DFT results

r2SCAN meta-GGA run on LuRuB4 (space group Pbam) finished: lattice constant a = 5.895 Å, lattice constant b = 11.39 Å, lattice constant c = 3.499 Å
DFT (PBEsol) run on Cu2Al3 (space group P-3m1), (0001) surface, 10.0 Å film finished: surface energy = 1.4 J/m2
LDA (VWN) run on ordered NbSe1.25S0.75, sheet finished: density of states within about 0.4 eV of the Fermi level = 0.658 states/eV per atom
MACE-MPA-0 (machine-learned potential) run on NaSn5 (space group P-421m), Sb atom occupying a Sn lattice site (Sb(Sn)) (9-fold site), 1 out of 20 finished: substitution energy = -0.1 eV
DFT (PBE) run on Ag3Pd (space group Pm-3m) finished: density of states within about 0.4 eV of the Fermi level = 0.263 states/eV per atom
HSE06@PBE run on ordered PbS0.25Se0.75 (space group P4/mmm), neutral Se antisite on the S site (Se(S)), supercell size: 32 atoms finished: computed widest gap near the Fermi level = 0.632 eV, computed gap between filled and empty levels = 0.632 eV
DFT-LDA run on β-Ga2O3 (space group C2/m), (001) surface, 11.3 Å film finished: ionization potential = 7.1 eV
MACE-MPA-0 (machine-learned potential) run on HfTiC2 (space group P4/mmm) finished: elastic constant C44 = 173.8 GPa, Poisson's ratio (Hill average) = 0.191, longitudinal speed of sound in a polycrystal = 7.457 km/s, transverse speed of sound in a polycrystal = 4.611 km/s, elastic Debye temperature = 669.4 K
DFT (PBEsol) run on TeSe5 (space group C2) finished: elastic Debye temperature = 209.3 K
PET-OMAD-S+D3(BJ) (machine-learned potential) run on ordered In0.5Ga0.5S (space group P-3m1), sheet, layer count 2 finished: cleavage energy = 0.5 J/m2
r2SCAN meta-GGA run on In4GaAlN6 (space group Cm), (0 1 0) slab, 5.1 Å thin film finished: ionization potential = 4.9 eV
r2SCAN meta-GGA run on ordered In0.5Ga0.25Al0.25Sb (space group P-4m2), neutral Sb antisite on the Ga site (Sb(Ga)), pure-element reservoirs, 32-atom supercell (remark: doubtful: it includes the strain energy of another functional's geometry) finished: formation energy = 1.2 eV
MACE-MPA-0 (machine-learned potential) run on ordered Si1.5Ge0.5C (space group I-4m2) (remark: doubtful: it relaxed to a cell whose proportions differ from the given one's by over 8%; without LO-TO splitting) finished: highest zone-center phonon = 685 cm-1
r2SCAN meta-GGA run on TiTaGe2Si2 (space group F222) finished: density of states within about 0.2 eV of the Fermi level = 0.264 states/eV per atom
PBE+D3(BJ) run on GaNbS2Se2 (space group Pm), sheet, 1-layer finished: cleavage energy = 0.4 J/m2
DFT (PBEsol) run on Ag2Nb4O11 (space group R3c), N substituting for O (site 5 of 5), 1 in 22 finished: net spin moment of the cell = 1 μB, largest spin moment on one atom = 0.265 μB
SevenNet-0+D3(BJ) (machine-learned potential) run on Sc3AlO6 (space group R3) finished: elastic constant C44 = 91.78 GPa, highest zone-centre vibration of the computed cell = 659.8 cm⁻¹, Poisson's ratio (Hill average) = 0.303, longitudinal speed of sound in a polycrystal = 8.759 km/s, transverse speed of sound in a polycrystal = 4.658 km/s, elastic Debye temperature = 699.8 K
DFT-LDA run on MoPI (space group P63mc), sheet, 1-layer (remark: doubtful: it includes the strain energy of another functional's geometry) finished: formation energy = 0.0 eV/atom
vdW-DF run on BiSbSe2Br2 (space group P21/m), As atom occupying a Se lattice site (As(Se)) (next to 3 Sb), 1 out of 8 finished: substitution energy = 1.4 eV
PBE+D3(BJ) run on TaS2 (tantalum disulphide) (space group R-3m), sheet, layer count 4 finished: cleavage energy = 0.6 J/m2
WC run on ordered Cs0.5K0.5Br (space group R-3m), (11-20) slab, 5.0 Å thin film (remark: doubtful: it includes the strain energy of another functional's geometry) finished: surface energy = 0.2 J/m2
HSE06@PBE run on MgZnO2 (space group Pmc21) finished: computed band gap = 3.7 eV [experimental value: MgZnO2 (alloy, P63mc): band gap = 4.5 eV (film)]
rSCAN run on Mg2SeTe (space group Pmn21) finished: formation energy = -1.2 eV/atom
r2SCAN meta-GGA run on AsNbO4 (space group Pna21) finished: computed band gap = 3.2 eV